Calculated properties

Within PET-OMat-S (machine-learned potential), Nb6GaSn [Pm-3] is found to have a highest zone-center phonon frequency of the computed cell of 192.3 cm-1.
Experimentally, Li (phase not stated) has a Poisson's ratio of 0.359 (83 K). Within PBE, metallic lithium (Li) [#225] is found to have a highest zone-center phonon frequency of the computed cell of 344.4 cm-1 and a ν (Hill average) of 0.319.
B1 lead(II) selenide was studied in PBEsol (remark: doubtful), where its highest zone-center phonon frequency of the computed cell equals 91.70 cm-1.
cubic barium dichloride was studied in PBEsol, where its highest zone-center phonon frequency of the computed cell equals 190.2 cm-1, its ν (Hill average) equals 0.327, its polycrystalline P-wave velocity equals 3.735 km/s, its polycrystalline transverse sound velocity equals 1.892 km/s and its Debye temperature from elastic constants equals 200.2 K.
Within PBEsol, B2 ScRu [Pm-3m] is found to have a highest zone-center phonon frequency of the computed cell of 264.5 cm-1, a ν (Hill average) of 0.336, a polycrystalline P-wave velocity of 5.527 km/s, a polycrystalline transverse sound velocity of 2.748 km/s and a Debye temperature from elastic constants of 365.4 K.
Within PET-OMAD-S (machine-learned potential), ordered LaSb0.5P0.5 [#123] is found to have a highest zone-center phonon frequency of the computed cell of 146.1 cm-1 and a formation energy referenced to the Fm-3m phases of LaP and LaSb of 84.27 meV atom⁻¹.
Within PBEsol, ordered NaBr0.75Cl0.25 [#221] (remark: doubtful) is found to have a highest zone-center phonon frequency of the computed cell of 160.8 cm-1.
PbGeO4 [I41md] was studied in PET-OMAD-S (machine-learned potential), where its highest zone-center phonon frequency of the computed cell equals 729.3 cm-1.
In the lab, Rh (Fm-3m) shows a Poisson's ratio of 0.26 (polycrystal, 295 K), a longitudinal speed of sound of 6.19 km/s, a transverse speed of sound of 3470 m/s and a Debye temperature of 512 K (compiled low-temperature limit). Within PBEsol, face-centered cubic metallic rhodium is found to have a highest zone-center phonon frequency of the computed cell of 240.1 cm-1, a ν (Hill average) of 0.248, a polycrystalline P-wave velocity of 6.514 km/s, a polycrystalline transverse sound velocity of 3.771 km/s and a Debye temperature from elastic constants of 523.4 K.
As measured, KBr (Fm-3m) has a Poisson's ratio of 0.3 (rocksalt), a longitudinal speed of sound of 3.075 km/s (isotropic speed), a transverse speed of sound of 1.7 km/s (at 298 K) and a Debye temperature of 174 K (cubic). rock salt potassium bromide was studied in PBE, where its highest zone-center phonon frequency of the computed cell equals 111.1 cm-1, its ν (Hill average) equals 0.267, its polycrystalline P-wave velocity equals 2.999 km/s, its polycrystalline transverse sound velocity equals 1.691 km/s and its Debye temperature from elastic constants equals 166.9 K.